Simulation summary

r2SCAN meta-GGA predicts that In5NP2As2 [Cm] has a volume of 24 Å³ per atom.
N12 predicts that GeLa₂SiZn₆ [#38] has a volume of 18 Å³ per atom.
SG4 predicts that O₄Rb₃Tc [#121] has a volume of 21 Å³ per atom.
r2SCAN meta-GGA predicts that AlRu₄Ta₃ [#123] has a volume of 15 Å³ per atom.
SevenNet-0 (machine-learned potential) predicts that AuZr [#129] has a volume of 21 Å³ per atom.
DFT (PBEsol) predicts that Nb₄Ti [#87] has a volume of 17 Å³ per atom.
r2SCAN meta-GGA predicts that FeSc₅ [#12] has a volume of 22 Å³ per atom.
r2SCAN meta-GGA predicts that Cs₄SSe₄Te [#8] has a volume of 40 Å³ per atom.
r2SCAN meta-GGA gives TaNb3Pt12 [Fmm2] a volume of 16 Å³ per atom.
DFT (PBEsol) gives BaGe2 [P4332] a volume of 27 Å³ per atom. When BaGe2 (I41/amd) is measured, the volume is 27.93 Å³/atom (diffraction).
r2SCAN meta-GGA predicts that BaIn₂Ir₄Sn₄ [#121] has a volume of 22 Å³ per atom.
DFT (PBEsol) gives BiS₅Sb₃Te [#6] a volume of 26 Å³ per atom.
r2SCAN meta-GGA predicts that In₂O₃Ti [#62] has a volume of 18 Å³ per atom.
DFT (PBEsol) gives Au₃Pd₅ [#65] a volume of 15 Å³ per atom.
r²SCAN+rVV10 predicts that NbTiV [#129] has a volume of 16 Å³ per atom.
MACE-MPA-0 (machine-learned potential) predicts that ZrPdHg2 [P4/mmm] (remark: doubtful: it relaxed to a cell whose proportions differ from the given one's by over 8%) has a volume of 20 Å³ per atom.
r2SCAN meta-GGA gives AlIn₃N₈Si₂Zn₂ [#5] a volume of 12 Å³ per atom.
HSE06 hybrid DFT predicts that AuInSe₃Sn [#63] has a volume of 26 Å³ per atom.
PET-OMAD-S (machine-learned potential) predicts that L12 AuCu₃ has a volume of 13 Å³ per atom. When it is measured, the volume is 13.08 Å³/atom (diffraction).
r2SCAN meta-GGA predicts that PtSbSe [#31] has a volume of 23 Å³ per atom.
HSE06 hybrid DFT gives InGeGaTe3 [Fmm2] a volume of 28 Å³ per atom.
rVV10 gives Mo₂S₃Te [#26] a volume of 21 Å³ per atom.
r2SCAN meta-GGA gives Fe2PdNi [I4/mmm] a volume of 12 Å³ per atom.
rev-vdW-DF2 gives InGa5S8 [P2/m] a volume of 19 Å³ per atom.
r2SCAN meta-GGA predicts that Ru₃Ta₂ [#139] has a volume of 16 Å³ per atom.
MACE-MPA-0 (machine-learned potential) gives IrLa₄Lu₂Te₂ [#38] a volume of 29 Å³ per atom.
r²SCAN+D3(BJ) predicts that Li2HfCl6 [R-3] has a volume of 22 Å³ per atom.
DFT (PBEsol) predicts that LuP₅Y₄ [#87] has a volume of 22 Å³ per atom.
DFT (PBEsol) gives FeRhCoGa [F-43m] a volume of 12 Å³ per atom.
PET-OMAD-S (machine-learned potential) gives Cu₂SiTe₄Zn [#1] a volume of 26 Å³ per atom.
r²SCAN+rVV10 gives S₂W₃ [#139] a volume of 17 Å³ per atom.
HSE06 hybrid DFT predicts that AsNi₂PYb [#42] has a volume of 15 Å³ per atom.